DFT (LDA) predicts that PuGa3 (space group #221) has a formation energy of -0.48 eV per atom.
OFR2 gives Ni2InSn2 (space group #156) a formation energy of -0.11 eV per atom.
hybrid DFT (HSE06) predicts that CsPrCdSe3 (space group #63) (-1% biaxial strain in the (001) plane) (remark: doubtful) has a calculated band gap of 3.09 eV.
r²SCAN+D3(BJ) gives GeCl3F3Si (space group #12) an electron effective mass of 0.86 electron masses.
SOGGA predicts that AgCuInGaSe4 (space group I-4) (+3% biaxial strain in the (100) plane) has a calculated band gap of 0.00 eV.
DFT (r2SCAN) predicts that SnB2VO6 (space group #148) has a volume of 10.8 Å³ per atom.
hybrid DFT (HSE06) predicts that Pd5Ag2Cu2Sn3 (space group #44) (+2.4% uniaxial strain along [001], other dimensions held) has a calculated band gap of 0.00 eV.
PET-OMat-S (machine-learned potential) gives CaZnSn4 (space group Immm) a volume of 26.8 Å³ per atom.
DFT (PBEsol) predicts that AuHg2GaTe4 (space group #82) has a formation energy of -0.16 eV per atom.
DFT (LDA) predicts that Ba4PbSeI2 (space group #10) has a reflectance at 589 nm of 24.73 %, a refractive index at 589 nm of 2.443, an extinction coefficient at 589 nm of 1.062, a refractive index at 193 nm of 1.401 and an extinction coefficient at 193 nm of 1.452.
DFT (PBEsol) predicts that Sr3In2O6 (space group #139) (-1.5% biaxial strain in the (001) plane) has a calculated smallest direct gap of 1.899 eV.
r²SCAN+SOC gives hexagonal La2O3 (space group P-3m1) a volume of 16.4 Å³ per atom. As measured, La2O3 (Ia-3) has a volume of 18.62 Å³/atom (diffraction).
PBE0-1/3+SOC gives Rb2I3BrF2 (space group I4mm) a calculated band gap of 3.43 eV.
MACE-MPA-0 (machine-learned potential) gives Pt2PbSi2 (space group #194) an elastic constant C44 of 41.06 GPa, a Poisson's ratio (Hill average) of 0.385, a longitudinal speed of sound in a polycrystal of 3.488 km/s, a transverse speed of sound in a polycrystal of 1.507 km/s and an elastic Debye temperature of 191.1 K.
OFR2 predicts that VTi2Si3C6 (space group #156) has a reflectance at 589 nm of 40.20 %, a refractive index at 589 nm of 4.144, an extinction coefficient at 589 nm of 1.122, a refractive index at 193 nm of 1.972 and an extinction coefficient at 193 nm of 1.712.
DFT (LDA) predicts that FeF3 (space group #221) (spins up-up-down-down) has a density of states within about 0.4 eV of the Fermi level of 0.527 states/eV per atom, a largest spin moment on one atom of 3.297 μB and an energy relative to the parallel start of 3.274 meV per Fe atom. Measurements on FeF3 (Fd-3m) find an ordered moment of 3.32 μB (for Fe, by neutron scattering).
hybrid DFT (HSE06) gives InAl3PAs3 (space group Pmm2) (-0.8% uniaxial strain along [001]) a longest distance from In to its first shell of neighbours of 2.598 Å and a mean transverse strain of 0.266 %.
PBEsol+SOC predicts that Li4RuO4 (space group #87) has a magnetic moment of 0.32 μB per atom.
SCAN+rVV10 predicts that Rb4TeSSe4 (space group Cm) (+1.6% biaxial strain in the (100) plane) has a calculated smallest direct gap of 1.056 eV.
optB88-vdW gives ordered Hf2.5Zr0.5N (space group #5) a density of states within about 0.2 eV of the Fermi level of 0.724 states/eV per atom.
r²SCAN+SOC gives Rh3Ni (space group #166) a density of states within about 0.2 eV of the Fermi level of 1.289 states/eV per atom, a largest spin moment on one atom of 0.788 μB and a largest orbital moment on one atom, in size of 0.067 μB.
DFT (r2SCAN) gives CdAl2Se4 (space group I-4) (on the lattice of CdAl2S4) a hole mass (harmonic mean over directions) of 0.399 m_e.
r²SCAN+rVV10 predicts that Ge3Bi2Se6 (space group #160) has a calculated band gap of 0.00 eV.
SCAN+rVV10 gives ordered HfTe0.25Se0.75 (space group #5) (+0.8% biaxial strain in the (010) plane) a volume of 20.1 Å³ per atom.